First-principles data

formula; space group; case; functional; result; lab value
NiZn5O6; P3m1; +2% biaxial strain in the (0001) plane, other dimensions held; PBEsol; "average nearest-neighbor distance 1.987 Å; minimum distance from Zn to its nearest neighbors 1.994 Å; longest center-to-vertex distance in the Zn coordination polyhedron 2.023 Å"; -
Co1 Ni1 Ru2 Si8; Cm; -; r2SCAN; D(E) averaged from about 0.4 eV below to about 0.4 eV above E_F 0.262 states/eV per atom; -
Be8 Cr3 Nb1; P3m1; -; PBE; magnetization M 0.00 μ_B/atom; -
Al1 N2 Nb1; P-3m1; biaxially strained by +2.4% in the (0001) plane; r2SCAN; mean atomic volume 10.0 Å3/atom; -
Ba2TiNbO6; P4/mmm; on the lattice of Pb2TiNbO6; PBE; D(E) averaged from about 0.2 eV below to about 0.2 eV above E_F 0.202 states/eV per atom; -
yttrium fluoride; Pnma; biaxially strained by +4.5% in the (001) plane; HSE06@PBE; computed energy gap 9.94 eV; -
C7 Si1; P-43m; -; MEAM (force field); mean atomic volume 5.9 Å3/atom; -
Y2CoP3; P6/mmm; -; PBE; "lattice constant a 7.938 Å; lattice parameter c 3.892 Å"; -
ZrTi2V2N5; Immm; -0.5% biaxial strain in the (001) plane; PBE; "longest center-to-vertex distance in the Ti coordination polyhedron 2.218 Å; strain perpendicular to the (001) plane 0.345 %"; -
zirconium diphosphide; P6/mmm; -; PBEsol; "theoretical density 5.325 g/cm^3; average nearest-neighbor distance 2.523 Å; lattice constant a 4.060 Å; lattice parameter c 3.347 Å; avg. NN distance at the Zr site (12 neighbors) 2.880 Å"; ZrP2 (Pnma): density 5.098 g/cm³ (X-ray)
beta-Y2Si2O7; C2/m; -1.6% biaxial strain in the (100) plane; MACE-MPA-0+D3(BJ) (machine-learned potential); mean atomic volume 13.0 Å3/atom; unstrained Y2Si2O7 (C2/m): volume 12.91 Å³/atom (100 K, diffraction)
C1 Hf1 N1 Nb1; R3m; -; SevenNet-l3i5 (machine-learned potential); mean atomic volume 11.7 Å3/atom; -